Task: estimate the PBEsol result for rhombohedral Li₂ZrTeO₆ in R3, No. 146.
Answer: computed largest eigenvalue gap in the neighborhood of the Fermi level 2.983 eV and computed energy gap between occupied and unoccupied states 2.983 eV
As measured, Li2ZrTeO6 (R3) has a band gap of 4.06 eV.

Task: estimate the r2SCAN+rVV10 result for cubic ordered YbSe₀.₂₅S₀.₇₅ in Pm3̄m, No. 221 (remark: doubtful: it includes the strain energy of another functional's geometry).
Answer: ΔE_f -2.66 eV atom⁻¹